Simulation summary

Compound, Symmetry, Case, Theory, Remark, Result, measured
h-BN-type magnesium oxide, -, +1.5% uniaxial deformation along [0001], HSE06@PBE, -, calculated electronic band gap 4.79 eV, "unstrained MgO (rock salt, Fm-3m): band gap = 7.7 eV"
zirconium nickel tin half-Heusler, -, under biaxial strain of +2% in the (001) plane, PET-MAD-S 1.6 (machine-learned potential), -, energy relative to the unstrained structure 11.63 meV per atom; avg. in-plane stress (+ = tension) 4.783 GPa, -
Ni2CoFeB2, Fmm2, shear strain of +0.75% between the [100] and [010] directions, DFT (PBE), -, magnetic moment per atom 0.53 μB/atom, -
HfSr2GeO6, Fm-3m, -, r2SCAN meta-GGA, -, atomic volume 12.3 Å³ per atom, -
Ge5Si3, P3m1, -2.4% uniaxial strain along [11-20], DFT (PBEsol), -, energy relative to the unstrained structure 5.646 meV per atom; uniaxial normal stress (compression negative) -3.371 GPa, -
HfTiTe4, P-3m1, -0.5% uniaxial strain along [11-20], PBE+D3(BJ), -, lattice parameter a 3.791 Å; unit-cell edge length c 12.94 Å; theoretical density 7.620 g cm⁻³; avg. NN distance rNN 2.809 Å; shortest center-to-vertex distance in the Ti coordination polyhedron 2.762 Å; longest Ti bond length in the first coordination shell 2.766 Å, -
BaGdAuSe3, Cmcm, -, PBE+U, -, atomic volume 27.6 Å³ per atom, volume = 26.25 Å³/atom (diffraction)
Ag3CsS2, C2/m, -, PBE+D4, -, calculated electronic band gap 0.47 eV, -
In2Ba3O6, I4/mmm, under biaxial strain of -2.4% in the (100) plane, DFT (PBE), -, mh* (harmonic average over directions) 1.082 m_0; energy relative to the unstrained structure 7.343 meV per atom; avg. in-plane stress (+ = tension) -2.950 GPa, -
HgZn2Se3, Immm, at 2.5 GPa, DFT (PBEsol), -, lattice parameter a 3.770 Å; lattice parameter b 5.353 Å; unit-cell edge length c 11.49 Å; theoretical density 8.138 g cm⁻³; avg. NN distance rNN 2.603 Å; shortest center-to-vertex distance in the Se coordination polyhedron 2.567 Å, -
NaMo3Se3, P63/m, -, SevenNet-0 (machine-learned potential), -, atomic volume 21.7 Å³ per atom, -
Al11Ni2TaTi2, P4mm, under biaxial strain of +2% in the (100) plane, DFT (PBEsol), -, calculated electronic band gap 0.00 eV, -
InAl2N3, Cc, -, PET-MAD-S 1.6 (machine-learned potential), -, atomic volume 11.9 Å³ per atom, -
CoMn6Mo, P-6m2, -, DFT (PBEsol), -, enthalpy of formation 0.07 eV atom⁻¹, -
NbAlCr2Se6, R3, under biaxial strain of +1.5% in the (0001) plane, DFT (PBE), -, density of states N(E) averaged over approximately EF ± 0.2 eV 0.315 states/eV per atom; spin polarization ratio near the Fermi energy -58.27 %; maximum site-projected spin moment 3.117 μB, -
NbScSr2O6, Amm2, under biaxial strain of +3% in the (010) plane, DFT (PBEsol), doubtful, mh* (harmonic average over directions) 1.496 m_0, -
AlGa3P3As, Cm, under biaxial strain of +1.5% in the (010) plane, DFT (PBE), -, CBM effective mass 0.08 m_0, -
CdKSb, P4/nmm, under biaxial strain of -2% in the (001) plane, DFT (PBEsol), without LO-TO splitting, highest-frequency Γ mode without LO–TO splitting 151 cm^-1, -
Al2GaB2N5, R3m, -3.6% uniaxial deformation along [0001], DFT (PBE), without LO-TO splitting, highest-frequency Γ mode without LO–TO splitting 1191 cm^-1, -
YMgKN2, P-4m2, at a pressure of 4 GPa, DFT (PBEsol), -, lowest zone-centre optic mode frequency (negative when imaginary) 68.58 cm^-1; average ε∞ 4.864; polarization-averaged long-wavelength refractive index 2.206, -
zinc-blende ZnTe, -, under biaxial strain of +1% in the (001) plane, DFT (PBEsol), doubtful, ε(0) 11.5, "unstrained ZnTe (zincblende, F-43m): static permittivity = 10.1 (single crystal, clamped)"
Al2YbGdO6, P-3m1, at a pressure of 2.5 GPa, MACE-MPA-0+D3(BJ) (machine-learned potential), -, atomic volume 11.7 Å³ per atom, -
manganese pyrophosphate, P21/c, under biaxial strain of -1.6% in the (001) plane, MACE-MPA-0 (machine-learned potential), not the ground state, energy relative to the unstrained structure 3.028 meV per atom; avg. in-plane stress (+ = tension) -2.585 GPa, -
alpha-Ga2O3, R-3c, -1% biaxial strain in the (11-20) plane, DFT (PBE), -, energy relative to the unstrained structure 2.390 meV per atom; avg. in-plane stress (+ = tension) -3.561 GPa, -